Simulation summary

Formula, Space group, System, experiment, Method, Remark, Result
InAlPAs, #156, -, -, GGA-PBEsol, -, calculated Eg (direct) 0.671 eV
ZrTi3O8, #3, uniaxially strained by -1.6% along [001], -, SCAN, doubtful, conduction-band effective mass 3.64 m0
α-quartz silicon dioxide, #154, -, "band gap 9.0 eV (quartz, approximate)", GW (G0W0@PBEsol), -, calculated bandgap 8.83 eV
Li3N, P6/mmm, "+1% biaxial strain in the (0001) plane, other dimensions held", "unstrained Li3N (hexagonal alpha-Li3N, P6/mmm): band gap 2.18 eV (single crystal, optical measurement)", GGA-PBE, -, calculated bandgap 1.08 eV
Cs2VPbCl6, Fm-3m, -, -, revPBE, -, atomic volume 32.1 Å³ per atom
MgAg2, Immm, -2.25% uniaxial strain along [001], -, DFT-LDA, -, lowest ω_opt(Γ) (< 0 if imaginary) 109.3 cm-1
NaLaZr2O6, #123, -, -, MACE-MPA-0 (machine-learned potential), -, lowest ω_opt(Γ) (< 0 if imaginary) -97.17 cm-1
GeSi4C4Sn, #160, (0001) plane strained biaxially by +0.8%, -, SevenNet-0 (machine-learned potential), -, E(ε) − E(0) 1.504 meV per atom; avg. in-plane stress (+ = tension) 2.264 GPa
B3P2As, I-4m2, +1% uniaxial strain along [100], -, MACE-MPA-0+D3(BJ) (machine-learned potential), without LO-TO splitting, highest phonon wavenumber at q = 0 (without LO–TO splitting) 594 cm-1
BaEuNi4P4, #12, (100) plane strained biaxially by +1.2%, -, GGA-PBEsol, -, distance from P to its farthest first-shell neighbor 2.298 Å; out-of-plane strain normal to (100) -1.953 %
olivine-type CaMnGeO4, -, -, -, PBE+U, -, total magnetic moment per atom 0.00 μ_B/atom
Zr2TiNbC2Si2, Pmm2, "+1.6% biaxial strain in the (010) plane, other dimensions held", -, GGA-PBE, -, density of states within about 0.2 eV of the Fermi energy 0.547 states/eV per atom
Sc3Al2N5, Immm, +4.5% shear strain between [100] and [001], -, GGA-PBEsol, -, conduction-band effective mass 0.35 m0
OsTcO6, #123, -, -, PET-OMat-S (machine-learned potential), -, Voigt–Reuss–Hill shear modulus 119.1 GPa; Hill-averaged Young's modulus 302.0 GPa; elastic tensor component C11 369.6 GPa; elastic tensor component C12 227.2 GPa; elastic tensor component C13 52.15 GPa; elastic tensor component C33 548.7 GPa
SrPbHf2O6, #25, -, -, HSE, -, calculated Eg (direct) 4.620 eV
InGaAl2O6, #8, "uniaxially strained by -3% along [100], zero transverse strain", -, GGA-PBE, doubtful, orientationally averaged effective hole mass (harmonic average) 0.882 m0
24R-SiC, R3m, -1.5% biaxial strain in the (0001) plane, -, Tersoff (force field), -, E(ε) − E(0) 8.918 meV per atom; avg. in-plane stress (+ = tension) -9.714 GPa
Mg2LaTe3F, P-6m2, -, -, PET-MAD-S 1.6 (machine-learned potential), without LO-TO splitting, highest phonon wavenumber at q = 0 (without LO–TO splitting) 279 cm-1
NbWCN, #25, -, -, r²SCAN, -, atomic volume 10.7 Å³ per atom
SnSi6Ge7, R3m, -, -, PET-MAD-S 1.6 (machine-learned potential), without LO-TO splitting, highest phonon wavenumber at q = 0 (without LO–TO splitting) 408 cm-1
Al5P4As, #119, -, -, GFN1-xTB (tight binding), -, elastic tensor component C44 47.22 GPa; ν_VRH 0.277; calculated Vickers hardness (empirical relation) 5.459 GPa; longitudinal wave speed cL in a polycrystal 6.743 km/s; vt (polycrystal) 3.743 km/s; elastic Debye temperature θD 446.6 K
ZrTe, Fm-3m, -, -, GGA-PBE, -, calculated bandgap 0.00 eV
MoReS3Se, #156, (0001) plane strained biaxially by -1%, -, PBE+D3(BJ), -, out-of-plane strain normal to (0001) 0.854 %
Cd2Hg3S3Se2, #160, -, -, MACE-MPA-0 (machine-learned potential), -, ΔEf -0.36 eV atom⁻¹